LDA predicts that Al5 In1 Sb6 (P31m, #157) (remark: without LO-TO splitting) has a highest Γ-point phonon frequency of 319 cm-1. PET-OMAD-S (machine-learned potential) predicts that GeBiSbTe4 (I-4m2) (remark: without LO-TO splitting) has a highest Γ-point phonon frequency of 121 cm-1. PBEsol predicts that lanthanum yttrium oxide (P3m1, #156) (pressure: 5 GPa) (remark: without LO-TO splitting) has a highest Γ-point phonon frequency of 507 cm-1. PBE+D3(BJ) gives 1T-HfS2 (P-3m1) (+2% uniaxial strain along [11-20], other dimensions held) (remark: without LO-TO splitting) a highest Γ-point phonon frequency of 327 cm-1. When unstrained HfS2 (1T, P-3m1) is measured, the highest zone-centre phonon is 337.4 cm⁻¹ (single crystal, 300 K, Raman scattering). LDA gives a two-dimensional structure of iron selenide (remark: doubtful; without LO-TO splitting) a highest Γ-point phonon frequency of 357 cm-1. MACE-MPA-0 (machine-learned potential) predicts that Al3 As6 Bi1 Ga4 (I-4m2, #119) (remark: without LO-TO splitting) has a highest Γ-point phonon frequency of 335 cm-1. PBE predicts that B8 barium oxide (remark: without LO-TO splitting) has a highest Γ-point phonon frequency of 412 cm-1. Measurements on BaO (Fm-3m) find a highest zone-centre phonon of 146 cm⁻¹ (infrared TO mode). LDA gives a sheet of PbTe (remark: without LO-TO splitting) a highest Γ-point phonon frequency of 133 cm-1. RPBE predicts that Ba1 In2 P2 (P63/mmc, #194) (remark: without LO-TO splitting) has a highest Γ-point phonon frequency of 252 cm-1. PET-OMat-S (machine-learned potential) gives Mg2ZnO3 (P-3m1) (+2% biaxial strain in the (0001) plane) (remark: without LO-TO splitting) a highest Γ-point phonon frequency of 575 cm-1. MACE-MPA-0 (machine-learned potential) gives Cd1 O7 Si2 Sn1 (C2, #5) (remark: without LO-TO splitting) a highest Γ-point phonon frequency of 1027 cm-1. PBE predicts that wurtzite GaSb (P63mc) (remark: without LO-TO splitting) has a highest Γ-point phonon frequency of 213 cm-1. Measurements on GaSb (zinc blende, F-43m) find a highest zone-centre phonon of 225.6 cm⁻¹ (Raman scattering). PBE+D3(BJ) predicts that Hf2 S6 Zr1 (P-3m1, #164) (+0.75% [1-100] uniaxial strain) (remark: without LO-TO splitting) has a highest Γ-point phonon frequency of 345 cm-1. PBE gives As4 Mg3 Y2 (P-43m, #215) (remark: without LO-TO splitting) a highest Γ-point phonon frequency of 302 cm-1. LDA predicts that Ba2 Ir1 O4 (I4/mmm, #139) (ε = +3% along [100], all other strain components zero) (remark: without LO-TO splitting) has a highest Γ-point phonon frequency of 618 cm-1. PBEsol predicts that Fe3 Ru1 Si4 (R3, #146) (+1% biaxial strain parallel to (0001), zero out-of-plane strain) (remark: without LO-TO splitting) has a highest Γ-point phonon frequency of 468 cm-1. AM05 predicts that a two-dimensional structure of niobium ditelluride (remark: without LO-TO splitting) has a highest Γ-point phonon frequency of 251 cm-1. PET-OMAD-S (machine-learned potential) gives SiWSe5 (I4mm) (remark: without LO-TO splitting) a highest Γ-point phonon frequency of 285 cm-1. r²SCAN gives Mo2 W1 (P-3m1, #164) (remark: without LO-TO splitting) a highest Γ-point phonon frequency of 241 cm-1. PET-OMat-S (machine-learned potential) predicts that ordered Ta0.5Nb1.5AsBi (Cm, #8) (remark: without LO-TO splitting) has a highest Γ-point phonon frequency of 268 cm-1. PBE gives orthorhombic-II hafnium oxide (pressure: 1.5 GPa) (remark: without LO-TO splitting) a highest Γ-point phonon frequency of 685 cm-1. As measured, HfO2 (P21/c) at ambient pressure has a highest zone-centre phonon of 773 cm⁻¹ (Raman scattering). SevenNet-0 (machine-learned potential) predicts that C2 O6 Sn1 (C222, #21) (remark: without LO-TO splitting) has a highest Γ-point phonon frequency of 1041 cm-1. MACE-MPA-0 (machine-learned potential) predicts that Ca2 Ni3 O8 Zr2 (I4/mmm, #139) (remark: without LO-TO splitting) has a highest Γ-point phonon frequency of 516 cm-1. MACE-MPA-0 (machine-learned potential) gives WTaSb2 (P-6m2) (remark: without LO-TO splitting) a highest Γ-point phonon frequency of 193 cm-1. LDA predicts that a two-dimensional structure of tin monosulfide (remark: without LO-TO splitting) has a highest Γ-point phonon frequency of 297 cm-1. rVV10 predicts that Pt1 S4 Zr1 (C2/m, #12) (ε = +1.6% along [001], all other strain components zero) (remark: without LO-TO splitting) has a highest Γ-point phonon frequency of 326 cm-1. PET-MAD-S 1.6 (machine-learned potential) predicts that anatase (titanium dioxide) (remark: without LO-TO splitting) has a highest Γ-point phonon frequency of 603 cm-1. Experimentally, it has a highest zone-centre phonon of 639 cm⁻¹ (anatase, powder, Raman). MACE-MPA-0+D3(BJ) (machine-learned potential) predicts that Se8 Sn3 Ti1 (P-3m1, #164) (remark: without LO-TO splitting) has a highest Γ-point phonon frequency of 234 cm-1. RPBE gives half-Heusler TiPtGe (F-43m) (+1% biaxial strain in the (111) plane) (remark: without LO-TO splitting) a highest Γ-point phonon frequency of 229 cm-1. revPBE gives antiperovskite Sc3AlC (Pm-3m, #221) (remark: without LO-TO splitting) a highest Γ-point phonon frequency of 445 cm-1. PET-MAD-S 1.6 (machine-learned potential) predicts that Au1 Pd1 (R-3m, #166) (+1.6% (0001) biaxial strain) (remark: without LO-TO splitting) has a highest Γ-point phonon frequency of 191 cm-1. PBEsol gives ordered Hf0.5Ti0.5O2 (I-4m2, #119) (remark: without LO-TO splitting) a highest Γ-point phonon frequency of 684 cm-1.